| Compound | Symmetry | System | Method | Remark | Result | expt. |
|---|---|---|---|---|---|---|
| SrCa3S4 | P4/mmm, no. 123 | - | HSE06 | - | calculated direct band gap 3.430 eV | - |
| SnPbSi | P3m1 | on the lattice of SnGeSi | optB88-vdW | - | density of electronic states g(E) within roughly 0.2 eV on either side of the Fermi level 0.194 states/eV per atom | - |
| CsCd2BO3BrCl | R3, no. 146 | - | MACE-MPA-0 (machine-learned potential) | - | ΔHf -1.8 eV atom⁻¹ | - |
| ZrTiZnGa | I-4m2 | - | r2SCAN | - | ΔHf -0.4 eV atom⁻¹ | - |
| Bi2OS2 | P4/nmm | - | vdW-DF-C09 | without LO-TO splitting | top zone-centre optical mode 464 cm-1 | - |
| MgGeSnS3 | P3m1 | - | PBEsol | without LO-TO splitting | top zone-centre optical mode 284 cm-1 | - |
| Ti6AuPd | Pm-3 | - | rev-vdW-DF2 | - | calculated energy band gap 0.0 eV | - |
| CdGa4Sb4Se | R3m, no. 160 | - | r2SCAN | - | calculated energy band gap 0.4 eV | - |
| Mo2WRu3Ni6 | C2/m, no. 12 | (001) plane strained biaxially by -2.4% | r2SCAN | - | lattice constant a 8.918 Å; length of lattice vector b 5.012 Å; c-axis length 6.477 Å; ρ 11.84 g/cm3; average nearest-neighbor distance ⟨dNN⟩ 2.505 Å; minimum first-shell coordination distance d_min of Ru 2.506 Å | - |
| B20 PtAl | P213 | +0.8% biaxial strain in the (111) plane | HSE06 | - | lowest ω_opt(Γ) (< 0 if imaginary) 92.99 cm-1 | - |
| Na2Ga2SeTe3 | C2, no. 5 | - | SevenNet-l3i5 (machine-learned potential) | - | bulk modulus K 21 GPa | - |
| La3GaO | Pm-3m | - | LDA | without LO-TO splitting | top zone-centre optical mode 404 cm-1 | - |
| BaAgI2Br | C2, no. 5 | - | WC | doubtful: it relaxed to a cell whose proportions differ from the given one's by over 8% | mean atomic volume 37 Å³ per atom | - |
| Zn2STe | R3m, no. 160 | - | PBEsol | - | lowest ω_opt(Γ) (< 0 if imaginary) 51.49 cm-1; average lattice thermal conductivity at 300 K 9.926 W/(m·K); lattice thermal conductivity perpendicular to the c axis at 300 K 10.30 W/(m·K); c-axis κ_lat at 300 K 9.180 W/(m·K); mean phonon thermal conductivity κph at 300 K, excluding phonon-isotope scattering 10.35 W/(m·K) | - |
| Pt4Al | I4/m, no. 87 | - | HSE06 | - | calculated energy band gap 0.0 eV | - |
| SrCaZnAs2 | Cmc2_1, no. 36 | - | PBEsol+D3(BJ) | doubtful: it includes the strain energy of another functional's geometry | ΔHf -1.0 eV atom⁻¹ | - |
| W2CrFe | Fm-3m, no. 225 | - | LDA | - | ΔHf 0.1 eV atom⁻¹ | - |
| Cd4Te3Se | P-43m, no. 215 | - | HSE06 | - | calculated energy band gap 1.4 eV | - |
| CaSnTe2 | R-3m | - | PET-MAD-S 1.6 (machine-learned potential) | - | lowest ω_opt(Γ) (< 0 if imaginary) 61.75 cm-1 | - |
| magnesium fluorozirconate | C2/m, no. 12 | - | rev-vdW-DF2 | - | mean atomic volume 16 Å³ per atom | - |
| NbZrCN | Pmm2, no. 25 | - | HSE06 | - | ΔHf -1.2 eV atom⁻¹ | - |
| Mg2Hg4STe5 | P3m1, no. 156 | - | PBEsol | - | lowest ω_opt(Γ) (< 0 if imaginary) 15.28 cm-1 | - |
| CH3Cl | Cmc2_1, no. 36 | at 3 GPa | r2SCAN+D3(BJ) | without LO-TO splitting | top zone-centre optical mode 3212 cm-1 | - |
| Ca2Rh3Al | R-3m | - | PET-OMat-S (machine-learned potential) | without LO-TO splitting | top zone-centre optical mode 323 cm-1 | - |
| Be2Sn2P3Sb | C2, no. 5 | - | r2SCAN | - | lattice constant a 12.44 Å; length of lattice vector b 5.585 Å; c-axis length 5.572 Å; ρ 4.492 g/cm3; average nearest-neighbor distance ⟨dNN⟩ 2.312 Å; interaxial angle β in the conventional cell 116.1 degrees | - |
| CsNaS | R-3m, no. 166 | - | r2SCAN | - | mean atomic volume 35 Å³ per atom | CsNaS (P4/nmm): volume 30.43 Å³/atom (diffraction) |
| TaW2MoAs4 | Pmm2 | - | r2SCAN | - | ρ(300 K) 25 μΩ cm | - |
| TaNbO2Br4I2 | Cm, no. 8 | - | vdW-DF-cx | - | calculated direct band gap 0.948 eV | - |
| SrTiPt2Al | I-4m2, no. 119 | - | MACE-MPA-0 (machine-learned potential) | - | C44 33.57 GPa; ν_VRH 0.344; vL (polycrystal) 3.690 km s⁻¹; transverse sound velocity vt of the polycrystalline aggregate 1.801 km s⁻¹; elastic Debye temperature θD 219.8 K | - |
| Zn2Ge2PAs3 | C2, no. 5 | - | MACE-MPA-0 (machine-learned potential) | - | ΔHf -0.2 eV atom⁻¹ | - |
| MnCuAl | P4/nmm, no. 129 | - | r2SCAN | - | bulk modulus K 181 GPa | - |
| PdGa3 | Cmcm, no. 63 | - | PET-OMat-S (machine-learned potential) | - | mean atomic volume 18 Å³ per atom | - |